Formula & Space group & System & Method & Remark & Result & experimental value \\
\hline
tetragonal CoCu5 & P4/mmm & lattice fixed to that of CoPt5 & DFT-HSE06 & without LO-TO splitting & highest zone-center phonon 143 cm⁻¹ & - \\
tetragonal SrMg2H6 & P4/mmm & P = 4 GPa & DFT-r2SCAN & - & static dielectric constant 9 & - \\
orthorhombic NiAg3 & Pmmm & - & DFT (LDA) & - & volume 15 Å³ per atom & - \\
tetragonal LaCoSi & P4/nmm & lattice fixed to that of YCoSi & SOGGA & - & density of states within about 0.2 eV of the Fermi level 0.637 states/eV per atom & - \\
tetragonal Al2SbAs & P4/mmm & - & DFT-r2SCAN & - & density of states within about 0.2 eV of the Fermi level 0.498 states/eV per atom; mean Fermi velocity 6.086 10⁵ m/s & - \\
monoclinic CoPtSe4 & P2/m & uniaxial [010] strain of -1.5% & r2SCAN+rVV10 & - & lowest optical phonon at the zone centre (negative if imaginary) 115.4 cm⁻¹ & - \\
rhombohedral Nb2B & R-3m & lattice fixed to that of Zr2B & DFT-PBEsol & without LO-TO splitting & highest zone-center phonon 676 cm⁻¹ & - \\
Y4BiP2Se & P2/m & - & r2SCAN+D3(BJ) & - & density of states within about 0.2 eV of the Fermi level 0.258 states/eV per atom & - \\
MgAl2O4 & Cmcm & +0.5% uniaxial strain along [001] & DFT-PBEsol & - & static dielectric constant 15 & unstrained MgAl2O4 (spinel, Fd-3m): static permittivity = 8.5 \\
MgPb4S5 & Immm & - & DFT-r2SCAN & - & formation energy -0.8 eV per atom & - \\
cubic CsRbZnSe & F-43m & - & r2SCAN+D3(BJ)-ATM & - & hole mass (harmonic mean over directions) 0.966 m_e & - \\
tetragonal NbRhCo2 & P4/mmm & - & DFT-r2SCAN & - & density of states within about 0.2 eV of the Fermi level 0.701 states/eV per atom; mean Fermi velocity 3.502 10⁵ m/s & - \\
orthorhombic VWPd2 & Cmmm & - & DFT-PBEsol & without LO-TO splitting & highest zone-center phonon 256 cm⁻¹ & - \\
rhombohedral KNa2BiBr6 & R3 & (0001) plane strained biaxially by -0.8% & HISS & without LO-TO splitting & highest zone-center phonon 170 cm⁻¹ & - \\
trigonal ZrGe5O3 & P31m & - & DFT-PBEsol & without LO-TO splitting & highest zone-center phonon 492 cm⁻¹ & - \\
BaAuIn3 & I4mm & +1% biaxial strain in the (110) plane & optPBE-vdW & - & density of states within about 0.2 eV of the Fermi level 0.434 states/eV per atom; energy relative to the unstrained cell 1.182 meV/atom; mean in-plane stress, positive in tension 0.701 GPa & - \\
c-boron nitride & - & - & HSE06+BSE & - & refractive index at 589 nm with excitons 2.139 & refractive index = 2.1 (zincblende, 300 K) \\
RhPt3 & P4/mmm & - & DFT-HSE06 & - & density of states within about 0.2 eV of the Fermi level 1.163 states/eV per atom & - \\
tetragonal Mg4TiAg & P4/mmm & - & TM & - & formation energy 0.0 eV per atom & - \\
rhombohedral Ga2Al3P3Sb2 & R3m & - & DFT-PBEsol & - & volume 24 Å³ per atom & - \\
tetragonal TiCrRu6 & P4/mmm & - & DFT-PBEsol & - & computed band gap 0.0 eV & - \\
TiN (titanium nitride) & - & (111) plane strained biaxially by -2% & DFT (LDA) & - & volume 9 Å³ per atom & unstrained TiN (Fm-3m): volume = 9.49 Å³/atom (diffraction) \\
trigonal TiTa2V3N6 & P3m1 & lattice fixed to that of TiTa2Nb3N6 & DFT (LDA) & - & magnetic moment 0.0 μB per atom & - \\
hexagonal TaIr3 & P6_3/mmc & lattice fixed to that of TaNi3 & optB88-vdW & - & density of states within about 0.2 eV of the Fermi level 0.279 states/eV per atom & - \\